First-principles data

Within PBE+D3(BJ), gamma-InSe [R3m] (uniaxially strained by +2% along [0001]) is found to have a lowest optical phonon at the zone centre (negative if imaginary) of 37.87 cm⁻¹.
orthorhombic SnGaAg₆ [Pmm2] ((001) plane strained biaxially by -1.5%) was studied in LDA, where its density of states within about 0.2 eV of the Fermi level equals 0.253 states/eV per atom.
Within PET-OMat-S+D3(BJ) (machine-learned potential), rhombohedral Hf₃Si₃N₈ [R3̄m] (remark: without LO-TO splitting) is found to have a highest zone-center phonon frequency of 898 cm-1.
Within r2SCAN+rVV10, rhombohedral FeCrCl₃Br₃ [R3] (remark: doubtful: it includes the strain energy of another functional's geometry) is found to have a formation energy of -1.22 eV/atom.
Sb2S3 [R-3m] (-0.5% biaxial strain in the (0001) plane) was studied in PBE+D3(BJ) (remark: doubtful: the gap is so narrow that the bands may be inverted), where its mean electron effective mass equals 0.18 m_e.
Within HSEsol, tetragonal Ti₂Y₂O₅S₂ [I4/mmm] is found to have a calculated smallest direct gap of 1.746 eV. In the lab, it shows a band gap of 1.9 eV (Ruddlesden-Popper type layered perovskite, tetragonal, powder, UV-vis diffuse reflectance spectroscopy).
tetragonal ordered Hf₀.₅Zr₀.₅O₂ [P4̄m2] (uniaxially strained by +1% along [110]) was studied in vdW-DF2, where its mean electron effective mass equals 0.96 m_e.
Within PET-OMat-S (machine-learned potential), orthorhombic MoTi₃N₄ [Cmmm] is found to have a lowest optical phonon at the zone centre (negative if imaginary) of -187.6 cm⁻¹.
Within EAM (force field), Au2Pb [Fd-3m] (+1.6% biaxial strain in the (001) plane, other dimensions held) is found to have an energy relative to the unstrained cell of 7.197 meV/atom and a mean in-plane stress, positive in tension of 3.270 GPa.
tetragonal NbLaO₄ [I4₁/a] (at 6 GPa) was studied in r2SCANh (remark: doubtful: the step to a band edge, which was taken from another method's bands, may not hold here), where its calculated band gap equals 5.48 eV. When NbLaO4 (monoclinic fergusonite, C2/c) at ambient pressure is measured, the band gap is 4.35 eV (powder, UV-vis diffuse reflectance).
Within WC, monoclinic Al₄In₂P₃As₃ [Cm] (remark: doubtful) is found to have a mean electron effective mass of 0.33 m_e.
Within r2SCAN, orthorhombic Sr₂OI₂ [Cmmm] is found to have a volume of 31.1 Å³/atom. Measurements on Sr2OI2 (Ibam) find a volume of 31.09 Å³/atom (173 K, diffraction).
trigonal ordered Mg₀.₅Cd₀.₂₅Zn₀.₂₅O [P3m1] (P3m1 ordered phase, 10% dissimilar pairs) was studied in PBE, where its density equals 4.509 g/cm³, its mean distance to the nearest neighbour equals 2.014 Å, its lattice constant a equals 3.360 Å and its lattice constant c equals 21.88 Å.
h-BN [P63/mmc] (+0.8% uniaxial strain along [1-100]) was studied in GFN1-xTB (tight binding) (remark: without LO-TO splitting), where its highest zone-center phonon frequency equals 1244 cm-1. When unstrained BN (hexagonal layered (h-BN), P63/mmc) is measured, the highest zone-centre phonon is 1365 cm⁻¹ (powder, Raman spectroscopy).
Within HSE06@PBE, trigonal ordered Mg₀.₅Zn₀.₅S₀.₅Se₀.₅ [P3m1] (at 3 GPa) is found to have a calculated band gap of 3.14 eV.
Within PBE, trigonal NiPtCu₂ [P3m1] is found to have a resistivity times mean free path, ρλ (mean over directions) of 7.436 10⁻¹⁶ Ω m², a resistivity times mean free path, ρλ (in the basal plane) of 6.365 10⁻¹⁶ Ω m² and a resistivity times mean free path, ρλ (along c) of 11.21 10⁻¹⁶ Ω m².
trigonal BaSi2 [P-3m1] was studied in rSCAN (remark: doubtful: it includes the strain energy of another functional's geometry), where its energy relative to the Pnma structure equals 27.82 meV/atom.
Within PET-MAD-S 1.6 (machine-learned potential), tetragonal MgSrCl₄ [P4/mmm] is found to have a volume of 24.7 Å³/atom.
tetragonal ordered Sr₀.₅Ca₀.₅TiO₃ [I4̄2m] was studied in MACE-MPA-0 (machine-learned potential), where its lowest optical phonon at the zone centre (negative if imaginary) equals -113.5 cm⁻¹.
hexagonal ordered Hf₀.₅Zr₀.₅N [P6̄m2] was studied in TPSS, where its density of states within about 0.2 eV of the Fermi level equals 0.253 states/eV per atom.
rhombohedral ordered AlSb₀.₂As₀.₈ [R3m] was studied in HSE06, where its calculated smallest direct gap equals 1.572 eV.
Within PBE, hexagonal AlCo₃YSi [P6₃/mmc] is found to have a volume of 14.1 Å³/atom.
monoclinic Ni₃IrSi₄ [Pm] ((010) plane strained biaxially by -0.75%) was studied in rSCAN, where its density of states within about 0.2 eV of the Fermi level equals 0.256 states/eV per atom.
tetragonal Ni₃Pd₂Fe₄Mn [P4mm] (uniaxially strained by +1.5% along [100]) was studied in PBE, where its net magnetic moment equals 1.75 μB/atom.
Within SevenNet-0+D3(BJ) (machine-learned potential), Pb3Zr2TiO9 [Pm] (+2% biaxial strain in the (001) plane, other dimensions held) is found to have an energy relative to the unstrained cell of 7.980 meV/atom and a mean in-plane stress, positive in tension of 4.162 GPa.
Within SevenNet-0 (machine-learned potential), monoclinic LaBrCl₂ [Pm] (uniaxially strained by -3% along [100]) is found to have an energy relative to the unstrained cell of 2.162 meV/atom and a uniaxial stress, positive in tension of -0.796 GPa.
Within vdW-DF, rhombohedral Ni₄CaO₈ [R3̄m] (remark: doubtful: it includes the strain energy of another functional's geometry) is found to have a formation energy of -1.27 eV/atom.
Within PW91, CoCu [Cm] (remark: doubtful: it includes the strain energy of another functional's geometry) is found to have a formation energy of 0.16 eV/atom.
Within PBE, grattarolaite (Fe₃PO₇) [R3m] ((0001) plane strained biaxially by +1.2%) (remark: not the ground state; doubtful) is found to have a mean electron effective mass of 2.72 m_e.
rhombohedral InBi₂SbTe₆ [R3m] was studied in LDA (remark: doubtful), where its density of states within about 0.2 eV of the Fermi level equals 0.064 states/eV per atom.
rhombohedral ordered CdS₀.₈Se₀.₂ [R3m] ((101̄0) plane strained biaxially by -1.6%) was studied in PBE+D3, where its calculated smallest direct gap equals 0.741 eV.
NiMo [P-6m2] (on the lattice of NiFe) was studied in r2SCAN+rVV10, where its density of states within about 0.2 eV of the Fermi level equals 0.698 states/eV per atom, its mean Fermi velocity equals 6.226 10⁵ m/s and its largest spin moment on one atom equals 0.000 μB.